PBEsol run on Ga₃AlN₄ [Fmm2] finished: computed maximum bandgap in the neighbourhood of the Fermi energy = 2.255 eV, computed E_LUMO − E_HOMO = 2.255 eV; vs lab value: Ga3AlN4 (alloy, P63mc): band gap = 3.95 eV (film, 106 nm, 300 K, spectroscopic ellipsometry)